First-principles data

With OFR2, we obtain for a neutral Pt interstitial in PtAu4 (space group I4/m) (30-atom cell, Pt-rich) (remark: doubtful: it includes the strain energy of another functional's geometry) a formation energy of 3.02 eV.
With PBEsol, we obtain for the (010) surface of YAlN2 (space group Pna21) (10.5 Å film) an ionization energy of 3.98 eV.
Calculations on the (100) surface of ZrTiO4 (space group P-421m) (11.8 Å film) with OFR2 yield an ionization energy of 7.22 eV.
With r2SCAN+SOC, we obtain for Ti3Rh (space group #63) (remark: doubtful: it includes the strain energy of another functional's geometry) a formation energy of -0.47 eV/atom.
With HSEsol, we obtain for MgTl2SiSe4 (space group #121) a calculated band gap of 1.11 eV.
Calculations on ordered Zn0.25Cd0.75Se (space group #38) with HSE06 yield a mean distance from Cd to its 4 nearest neighbours of 2.655 Å.
With rVV10, we obtain for HfP2O6F2 (space group P-3m1) a volume of 13.8 Å³/atom.
Calculations on CdSnZnO3 (010) (space group #11) (6.6 Å thin film) with HISS yield an electron affinity of 3.35 eV.
Calculations on Cd substituting for Zn (site 1 of 3) in Hg2Zn5Te7 (space group I-4m2) (1 in 10) with r2SCAN+D3(BJ)-ATM yield a calculated widest gap near the Fermi level of 0.785 eV and a calculated gap between filled and empty levels of 0.785 eV.
Calculations on FeCo4Ni7 (001) (space group #2) (6.0 Å thin film) with HSE03 yield a net magnetic moment of 1.40 μB/atom.
Calculations on a silver-on-copper substitution (next to 8 Cu) in Pd3Cu4 (space group #148) (substituted fraction x = 1/16) with WC (remark: doubtful: it includes the strain energy of another functional's geometry) yield a substitution energy of 0.06 eV.
Calculations on a neutral cadmium vacancy (site 4 of 6) in Cd3SeTe2 (space group #8) (36-atom supercell, referenced to the pure elements) with PET-OMat-S+D3(BJ) (machine-learned potential) yield a formation energy of 2.27 eV.
With PET-OMat-S (machine-learned potential), we obtain for Sc5Ru4Pt (space group #123) an elastic constant C44 of 41.30 GPa, a Poisson's ratio (Hill average) of 0.343, a longitudinal speed of sound in a polycrystal of 4.983 km/s, a transverse speed of sound in a polycrystal of 2.436 km/s and an elastic Debye temperature of 318.2 K.
Calculations on Co substituting for Ni in MgTiNi2Sb2 (space group I-42d) (1 in 8) with r2SCAN+rVV10 yield a calculated widest gap near the Fermi level of 0.483 eV and a calculated gap between filled and empty levels of 0.000 eV. In the lab, undoped MgTiNi2Sb2 (alloy, F-43m) shows a band gap of 0.22 eV (thermal activation of electrical conductivity).
With PBEsol, we obtain for Fe5Ga (space group #12) a density of states within about 0.4 eV of the Fermi level of 0.884 states/eV per atom, a spin polarisation near the Fermi level of -14.70 % and a largest spin moment on one atom of 2.323 μB.
Calculations on a neutral Pd vacancy in TaRuPtPd (space group Pmmm) (32-atom cell) with r2SCAN yield a density of states within about 0.4 eV of the Fermi level of 0.584 states/eV per atom.
With r2SCAN+D3(BJ), we obtain for a neutral Sn vacancy (next to 2 S and 4 Se) in Sn4S3Se3Te2 (space group Pm) (24-atom cell) a mean outward shift of the defect site's first shell of neighbours of -0.067 Å and a largest shift of a host atom of 1.347 Å.
Calculations on Y5Ge6 (space group Cmmm) with r2SCAN+SOC yield a density of states within about 0.4 eV of the Fermi level of 0.414 states/eV per atom.
With HSE06, we obtain for a neutral molybdenum vacancy (site 2 of 2) in Nb2Mo3N5 (space group #187) (40-atom supercell, referenced to the pure elements) (remark: doubtful: it includes the strain energy of another functional's geometry) a formation energy of 0.51 eV.
With HSEsol, we obtain for MoGe2O6 (space group C2/c) a net magnetic moment of 0.22 μB/atom.
Calculations on diyttrium carbide (Y2C) (space group #227) with HSE06 yield a density of states within about 0.4 eV of the Fermi level of 0.574 states/eV per atom.
Calculations on the (11-20) surface of Mg2HgZnS4 (space group P3m1) (9.9 Å film) with HSE06 yield a calculated smallest direct gap of 2.764 eV.
With PBEsol, we obtain for Ta12Cr (10-11) (space group #166) (13.8 Å thin film) a density of states within about 0.2 eV of the Fermi level of 1.035 states/eV per atom.
Calculations on Y2PtTe (space group R-3m) with PET-MAD-S 1.6 (machine-learned potential) yield a shear modulus (Hill average) of 25.46 GPa, a Young's modulus (Hill average) of 67.43 GPa, an elastic constant C11 of 93.37 GPa, an elastic constant C12 of 41.56 GPa, an elastic constant C13 of 51.56 GPa and an elastic constant C33 of 101.5 GPa.
With LDA, we obtain for InTeS2 (11-20) (space group #166) (7.5 Å thin film) a work function of 4.62 eV.
Calculations on Ti3SiGe5 (space group #5) with r2SCAN yield a formation energy of -0.40 eV/atom.
With BEEF-vdW, we obtain for Rh2In2Sn (space group P4/mbm) a density of states within about 0.4 eV of the Fermi level of 0.472 states/eV per atom.
With HSE06, we obtain for a neutral gold antisite on the nickel site in Ni4AuS8 (space group #216) (simulation box of 26 atoms) a density of states within about 0.4 eV of the Fermi level of 0.407 states/eV per atom.
With LDA, we obtain for SrPb2Te2Se (space group #71) a mean electron effective mass of 0.17 m_e.
With HSEsol, we obtain for Sc4ZrAg (110) (space group #123) (9.0 Å thin film) (remark: doubtful: it includes the strain energy of another functional's geometry) a surface energy of 1.26 J/m2.
With HSE06, we obtain for the (001) surface of CaO2 (space group Immm) (11.4 Å film) a calculated band gap of 3.97 eV.
Calculations on ScBi2S4Cl (010) (space group #12) (5.9 Å thin film) with PET-OMat-S (machine-learned potential) yield a surface energy of 0.68 J/m2.